Simulation summary

Compound	Symmetry	Case	Method	Formation energy [eV atom⁻¹]	experiment
CsGeIO6	P312, #149	-	r²SCAN+rVV10	-1.21	-
BN	Amm2	-	r²SCAN	-1.28	BN (phase not stated): formation enthalpy = -60.1 kcal/mol, or -1.3 eV/atom (298 K, mean of calorimetric and equilibrium measurements)
PdCu2Sr2O4Cl2	I4/mmm, #139	-	r²SCAN+rVV10	-1.75	-
BaMg2Bi2	P-3m1	-	GGA-PBE	-0.64	-
SrLi4As2	R-3m, #166	-	r²SCAN	-1.00	-
P2Br3Cl4	R3	-	r²SCAN+D4	-0.60	-
LuBaLiS3	Cmcm, #63	-	r²SCAN	-2.23	-
CuNaTeF	P4/nmm, #129	-	r²SCAN	-1.35	-
AgCd	Pm-3m	-	r²SCAN	-0.07	formation enthalpy = -18 kJ/mol
IrKTe2S6	P-3, #147	-	r²SCAN	-0.40	-
YF3	P63cm	-	r²SCAN0	-4.58	YF3 (Pnma): formation enthalpy = -1718 kJ/mol, or -4.451 eV/atom (298.15 K, calorimetry)
BeMgSe2	Cmmm, #65	-	HSE06	-1.08	-
ZnCs2SiS4	C2, #5	-	HSE06	-1.20	-
Heusler SnNbCo2	-	-	r²SCAN	-0.13	-
CrVMoO7	P-1	-	r²SCAN+U	-2.18	-
Cu2SiP2	I-42d, #122	-	r²SCAN	-0.14	-
LiAg2FeF6	Fm-3m	-	HSE06	-2.13	-
GaInCdTe4	I-4, #82	-	r²SCAN	-0.49	-
Na2ZnIn2S5	C2/m	-	r²SCAN+rVV10	-0.97	-
NH4I7	R3m, #160	nonmagnetic calculation	r²SCAN	-0.23	-
Al6Fe6Sc	Immm, #71	-	r²SCAN	-0.34	-
(Se2S6)(I2)	C2/c	-	r²SCAN+D3	0.03	-
Hg8NbTi	Pm-3m, #221	-	r²SCAN	0.26	-
CuAg3I4	P-43m, #215	-	HSE06	-0.41	-